Simulation summary

1. tetragonal Ni5Cd4Ga in P4/m, tetragonal: PET-OMat-S (machine-learned potential) (remark: without LO-TO splitting) highest zone-center phonon frequency 232 cm⁻¹
2. AlPO4 in P3121, on the lattice of AlAsO4: PBE mean distance to the nearest neighbour 1.575 Å, mean distance from the P site to its 4 nearest neighbours 1.539 Å
3. tetragonal HfSiO4 in P-4m2, tetragonal: PET-OMAD-S (machine-learned potential) volume 10.0 Å³ per atom [observed: HfSiO4 (I41/amd): volume = 10.73 Å³/atom (diffraction)]
4. rhombohedral CdMg4S5 in R3m, rhombohedral: PBEsol hole mass (harmonic mean over directions) 0.601 m_e